K2Li2ThS4 (space group C2/m, monoclinic)
functional: GGA-PBEsol
remark: without LO-TO splitting
highest optical phonon frequency at Γ: 408 cm⁻¹

WTaGeSi3 (space group Cm)
functional: HSE06
theoretical Eg: 0.00 eV

Na2LaBiSe2S2 (space group P2/m)
functional: r2SCAN+D4
directionally averaged hole effective mass (harmonic mean): 0.525 mₑ

YbPdAg4 (space group F-43m, cubic)
functional: r²SCAN
remark: without LO-TO splitting
highest optical phonon frequency at Γ: 264 cm⁻¹

Ag2ZnSnSe3S (space group Cm, monoclinic)
functional: evGW0@r2SCAN
theoretical min. direct gap: 0.727 eV

MgSnZn2O4 (space group Pmm2, orthorhombic)
functional: r²SCAN
mass density: 5.261 g/cm3
average nearest-neighbour interatomic distance: 2.016 Å
lattice parameter along the a axis: 3.286 Å
lattice constant b: 6.923 Å
unit-cell parameter c: 4.686 Å
average of the 4 shortest interatomic distances from the Sn site: 2.291 Å

AgIn2AsS2 (space group I-4m2, tetragonal)
functional: SOGGA11
remark: doubtful
mean clamped-ion dielectric constant: 8.154
directionally averaged long-wavelength refractive index: 2.856

Rb2CdHgSb2 (space group P-6m2, hexagonal)
functional: LDA
theoretical Eg: 0.00 eV

CrB-type YSi (space group Cmcm), -1.5% biaxial strain in the (100) plane
functional: MACE-MPA-0 (machine-learned potential)
remark: without LO-TO splitting
highest optical phonon frequency at Γ: 311 cm⁻¹

Pt5Zn (space group C2/m, monoclinic)
functional: MACE-MPA-0 (machine-learned potential)
remark: without LO-TO splitting
highest optical phonon frequency at Γ: 184 cm⁻¹

VTa2 (space group I4/mmm, tetragonal)
functional: HSE06
atomic volume: 16.5 Å³/atom

LiCd2AlS4 (space group I-42m)
functional: PET-OMat-S+D3(BJ) (machine-learned potential)
remark: without LO-TO splitting
highest optical phonon frequency at Γ: 435 cm⁻¹

Ga3AlP2Bi2 (space group Amm2, orthorhombic)
functional: TASK
remark: doubtful: the gap is so narrow that the bands may be inverted
directionally averaged hole effective mass (harmonic mean): 0.059 mₑ

Hf2AlSi2 (space group Immm, orthorhombic)
functional: GGA-PBEsol
resistivity ρ at 300 K: 22.0 uOhm cm

Au2Cu (space group P-1, triclinic)
functional: r²SCAN
DOS near EF (about ±0.4 eV): 0.271 states/eV per atom

Nb2CuAg3 (space group P-6m2, hexagonal)
functional: rSCAN
remark: doubtful: it includes the strain energy of another functional's geometry
mixing enthalpy with respect to P6/mmm NbCu2 and P6/mmm NbAg2: 36.17 meV atom⁻¹

CsIn4Br5 (space group I4/m, tetragonal)
functional: HSE06
theoretical Eg: 2.69 eV

NaIBr2 (space group C2/m)
functional: r²SCAN
atomic volume: 37.2 Å³/atom

Cu2RuBr6 (space group R-3, rhombohedral)
functional: r2SCAN+rVV10
atomic volume: 23.5 Å³/atom

Hf2Mo (space group Cmcm), +1% uniaxial strain along [010]
functional: HSE12
theoretical Eg: 0.00 eV

TiRu2IrAl2 (space group Cmmm, orthorhombic)
functional: HSE06
ΔEf: -1.09 eV/atom

LaTi2In3 (space group P4/mmm, tetragonal)
functional: PBEsol+SOC
DOS near EF (about ±0.2 eV): 1.109 states/eV per atom
maximum local spin moment: 0.448 μB
max. abs. orbital moment on a single atom: 0.006 μB

Ba2Sr2As2O (space group I4/mmm)
functional: r²SCAN
lowest optical-branch frequency at the BZ center (negative for an imaginary mode): 60.66 cm⁻¹

Pb3Zn3SeTe5 (space group P3m1, trigonal), at p = 1.5 GPa
functional: HSE06
atomic volume: 33.8 Å³/atom

TiMoCu (space group P4/nmm, tetragonal)
functional: r²SCAN
DOS near EF (about ±0.2 eV): 0.482 states/eV per atom
free-carrier plasma energy averaged over all directions: 4.604 eV
ab-plane unscreened plasma frequency: 4.930 eV
c-axis Drude plasma frequency: 3.872 eV
direction-averaged resistivity scaling figure of merit (ρ0λ): 11.64 10⁻¹⁶ Ω m²
resistivity–mean free path product in the basal plane: 10.25 10⁻¹⁶ Ω m²

Ga3Al2P2Sb3 (space group R3m), -0.5% biaxial strain in the (0001) plane
functional: HSE06
perpendicular strain ε⊥ along the (0001) normal: 0.231 %

Na4Zr2Se3S3 (space group Cm)
functional: PET-OMat-S+D3(BJ) (machine-learned potential)
lowest optical-branch frequency at the BZ center (negative for an imaginary mode): 43.24 cm⁻¹

WC-type niobium nitride (space group P-6m2, hexagonal)
functional: vdW-DF-cx
DOS near EF (about ±0.2 eV): 0.122 states/eV per atom

LaRhP (space group I41md, tetragonal)
functional: LDA
DOS near EF (about ±0.2 eV): 0.551 states/eV per atom

Zr3TiS8 (space group R-3m, rhombohedral), at p = 8 GPa
functional: r2SCANh
theoretical Eg: 0.39 eV

Mg2Zn2S3Se (space group P3m1, trigonal), [11-20] axis strained uniaxially by +1%
functional: r²SCAN
remark: without LO-TO splitting
highest optical phonon frequency at Γ: 388 cm⁻¹

BiSeBr (space group P63mc), +0.75% biaxial strain in the (0001) plane
functional: r2SCAN+D3(BJ)
theoretical min. direct gap: 1.615 eV
measured: BiSeBr (Pnma): smallest direct gap = 1.54 eV (film, room-temperature photoluminescence peak)